r2SCAN meta-GGA run on Al4PdSc (Cmcm) finished: V/N = 17 Å³/atom
r2SCAN meta-GGA run on AuPt4Sr2As3 (P-4m2) finished: interband ε2 at 0.5 eV = 31, interband ε2 at 0.75 eV = 26, interband ε2 at 1 eV = 19, interband ε2 at 1.25 eV = 16, interband ε2 at 1.5 eV = 15, interband ε2 at 2 eV = 17
r2SCAN meta-GGA run on RhRuYSi2 (I-4m2) finished: E_f = -1.1 eV atom⁻¹
r²SCAN+rVV10 run on CsNp2Se6 (C2/m) finished: mean energy of the filled selenium 4p states measured from the Fermi level = -2.89 eV
r2SCAN meta-GGA run on InFeLa3 (Pm-3m) finished: E_f = -0.2 eV atom⁻¹
r2SCAN meta-GGA run on RhNi3Sc2 (R-3m) finished: reflectivity (450 nm) = 59 %, reflectivity (550 nm) = 64 %, reflectivity (633 nm) = 66 %, reflectivity (650 nm) = 66 %
r2SCAN meta-GGA run on AlAg2Y (Fm-3m) finished: V/N = 20 Å³/atom
r²SCAN+rVV10 run on Sr2Cu2NpSe5 (C2/m) finished: b-axis hole effective mass = 0.68 m₀, hole effective mass mh* at 4° from [100] = 1.5 m₀, hole mass 4° off the ab-plane normal = 7.2 m₀
r²SCAN+U run on UTlCsBr6 (P-31c) finished: number of electrons in occupied 5p states per Cs atom = 6.0, cesium 5p band centre (filled states only, valence band top at zero) = -7.35 eV, number of electrons in occupied 6s states per Tl atom = 2.0, thallium 6s band centre (filled states only, valence band top at zero) = -3.55 eV, number of electrons in occupied 6p states per Tl atom = 0.7, number of electrons in occupied 6d states per U atom = 2.2
r2SCAN meta-GGA run on CuNi (P6_3/mmc) finished: perceptual lightness L* = 84, CIE a* = 0.00, b* value = 4, chroma in the CIE L*a*b* colour space = 4
r2SCAN meta-GGA run on La5Ir3Al2 (I213) finished: E_f = -0.8 eV atom⁻¹
r²SCAN+rVV10 run on UY2K3S6 (C2/m) finished: V/N = 26 Å³/atom
r²SCAN+rVV10 run on GeTe2 (C2/c) (remark: elastically unstable) finished: second-order elastic constant C44 = 3.0 GPa, second-order elastic constant C55 = 19.3 GPa, second-order elastic constant C66 = 10.3 GPa, second-order elastic constant C15 = -10.9 GPa, second-order elastic constant C25 = 4.8 GPa, second-order elastic constant C35 = -16.2 GPa
r2SCAN meta-GGA run on Ni5YSb3 (Cmcm) finished: ⟨V_Bader⟩(Y) = 15.5 Å^3, ⟨V_Bader⟩(Ni) = 13.1 Å^3, ⟨V_Bader⟩(Sb) = 23.0 Å^3
r2SCAN meta-GGA run on Sc4ZrGa5 (P4/mmm) finished: unscreened plasma energy of the conduction electrons = 4.17 eV, minimum Drude plasma frequency over polarization directions = 3.17 eV, lowest plasmon energy = 14.65 eV, percentage of solar radiation absorbed by an opaque slab = 45 %, luminous transmittance of a 10 nm thick film = 24 %, hyperbolic bandwidth = 0.00 eV
r2SCAN meta-GGA run on SnZn4Au5 (P4/mmm) finished: interband ε2 at 3 eV = 7.2, interband ε2 at 5 eV = 3.8
r²SCAN+rVV10 run on MgCaP2Se6 (R3) finished: second-order elastic constant C15 = 3.7 GPa
r²SCAN+U+rVV10 run on RbKFeCl4 (P21) finished: E_f = -1.8 eV atom⁻¹
r²SCAN+rVV10 run on CoTe2 (P63mc) finished: ρλ figure of merit along the worst transport axis = 66.4 ×10⁻¹⁶ Ω m²
r²SCAN+rVV10 run on rocksalt HoTe finished: wavelength of the dip in R(λ) = 450 nm, dip reflectance = 10 %
r²SCAN+rVV10 run on AuTlBr2 (C2/m) finished: main component Vzz of the EFG tensor at Tl = 7.01 ×10²¹ V/m², quadrupole asymmetry parameter for thallium = 0.72, main component Vzz of the EFG tensor at Br = 32.9 ×10²¹ V/m², quadrupole asymmetry parameter for bromine = 0.08, magnitude of the Br quadrupole coupling constant = 246 MHz, highest pure quadrupole resonance frequency of bromine = 123 MHz
r2SCAN meta-GGA run on Au4Mg2YCa (P4/mmm) finished: interband ε2 at 0.5 eV = 88, interband ε2 at 0.75 eV = 45, interband ε2 at 1 eV = 22, interband ε2 at 1.25 eV = 12, interband ε2 at 1.5 eV = 7.0, interband ε2 at 2 eV = 5.6
r²SCAN+rVV10 run on Pu2PaTl2S6 (C2/m) finished: minimum Pa–S interatomic distance = 2.73 Å, minimum Pu–S interatomic distance = 2.79 Å, minimum Tl–S interatomic distance = 3.22 Å
HSE06 hybrid DFT run on CrScO3 (P2_13) finished: max. abs. magnetic moment per Cr atom (within atomic spheres) = 2.46 μ_B [measured: CrScO3 (Pnma): ordered moment 2.7 μB (for Cr, 1.5 K, neutron powder diffraction)]
r2SCAN meta-GGA run on Rh3YSi7 (R-3c) finished: ratio of absorption cross-section to particle volume for a small sphere suspended in water at wavelengths of 400 to 700 nm = 7.6 μm²/μm³, ratio of absorption cross-section to particle volume for a small sphere suspended in water at wavelengths of 700 to 1350 nm = 2.6 μm²/μm³
r2SCAN meta-GGA run on La3Zn3SbSi2O14 (P321) finished: bulk modulus B = 120 GPa
r²SCAN+rVV10 run on Y3Se2S2 (C2/m) finished: number of electrons in occupied 4d states per Y atom = 1.9, number of electrons in occupied 4p states per Se atom = 4.6, mean energy of the filled selenium 4p states measured from the Fermi level = -3.71 eV, number of electrons in occupied 3p states per S atom = 4.7, mean energy of the filled sulfur 3p states measured from the Fermi level = -4.86 eV
r²SCAN+rVV10 run on C4H5N2O3P (P2_1/c) finished: b-axis hole effective mass = 1.8 m₀, hole effective mass at 30° from the normal to the bc plane = 8.1 m₀
r2SCAN meta-GGA run on Zr6TiIn (P4/mmm) finished: magnitude of the In quadrupole coupling constant = 79.3 MHz, highest pure quadrupole resonance frequency of indium = 13.2 MHz
r2SCAN meta-GGA run on AuCu2La3 (P-3m1) finished: mean imaginary part of the interband dielectric function from 800 to 2500 nm = 23
r2SCAN meta-GGA run on NpScAg2O6 (P2_1/c) finished: number of electrons in occupied 5f states per Np atom = 3.5, neptunium 5f band centre (filled states only, valence band top at zero) = -2.47 eV, number of electrons in occupied 2p states per O atom = 4.7, oxygen 2p band centre (filled states only, valence band top at zero) = -2.85 eV
r2SCAN meta-GGA run on Sn4GaPd3Sr2 (P-4m2) finished: average QTAIM charge of Sr = 1.41 e, average QTAIM charge of Pd = -0.93 e, average QTAIM charge of Ga = -0.12 e, average QTAIM charge of Sn = 0.02 e